Computed values

TaNbS$_2$Te$_2$ [P$\bar{6}$m2], bromine atom occupying a tellurium lattice site ($\mathrm{Br_{Te}}$), doped with 25% bromine by r2SCAN+D3(BJ)-ATM (remark: doubtful) => electronic density of states near the Fermi level (within about 0.4 eV) 0.613 states/eV per atom
Ti2NbN3 [Immm] by GGA-PBE => theoretical bandgap energy 0.00 eV
In$_5$NP$_3$As [Imm2] by GGA-PBEsol => Voigt–Reuss–Hill shear modulus 31.47 GPa, modulus of elasticity (Hill average) 82.47 GPa, Poisson's ratio (Voigt–Reuss–Hill average) 0.310, Vickers hardness predicted by an empirical model 4.751 GPa, polycrystalline P-wave velocity 4.635 km/s, polycrystalline shear wave velocity 2.430 km/s
SiSn [I-4m2], B substituting for Si (next to 4 Si), 6.67% B by r2SCAN meta-GGA (remark: doubtful) => electronic density of states near the Fermi level (within about 0.4 eV) 0.143 states/eV per atom
Ta$_2$V$_2$CN$_3$ [Fmm2] by MACE-MPA-0 (machine-learned potential) => average volume per atom 10.1 Å³ per atom
Al$_2$PAs(11$\bar{2}$0) slab [R3m], film thickness 7.9 Å by PET-OMat-S (machine-learned potential) => E$_{surf}$ 0.76 J m-2
Pb$_3$SeTe$_2$(110) slab [I4/mmm], film thickness 12.7 Å by PBE0@PBE => ionization energy 5.06 eV
HfTiO$_4$(100) slab [I$\bar{4}$m2], film thickness 5.8 Å by HSE03 => theoretical direct gap E$_g$,dir 4.095 eV
β-Sn3N4 [P63/m], (0001) surface, 5.2 Å film by GGA-PBEsol => ionization energy 5.66 eV [experiment: Sn3N4 (Fd-3m): ionisation energy 5.9 eV (film)]
InGa$_4$AlN$_6$ [P3m1], neutral nitrogen-site vacancy ($\mathrm{V_{N}}$) (site 5 of 6), 36-atom supercell, referenced to the pure elements by SevenNet-l3i5 (machine-learned potential) => defect formation energy 5.57 eV
GaSe [C2/m], free-standing 2D crystal, 2 monolayers by r2SCAN meta-GGA => hole conductivity effective mass (directional harmonic mean) 2.225 mₑ
C [Fd$\bar{3}$m] by B3PW91 => theoretical bandgap energy 5.89 eV [experiment: band gap 5.5 eV (diamond, 300 K)]
MgGeTi2O6 [R3] by PBEsol+U => average volume per atom 11.0 Å³ per atom
hexagonal CrSi$_2$, neutral silicon antisite on the chromium site ($\mathrm{Si_{Cr}}$), 27-atom supercell by HSEsol => theoretical highest occupied to lowest unoccupied eigenvalue gap 0.200 eV
TaTiRu$_2$(110) slab [P4/mmm], film thickness 4.3 Å by GGA-PBE (remark: doubtful) => electronic density of states near the Fermi level (within about 0.2 eV) 0.789 states/eV per atom
YAlO$_3$ [Pnma], neutral oxygen-site vacancy ($\mathrm{V_{O}}$) (4-fold site), 40-atom supercell by GGA-PBE => theoretical largest energy gap near the Fermi level 2.673 eV, theoretical highest occupied to lowest unoccupied eigenvalue gap 2.673 eV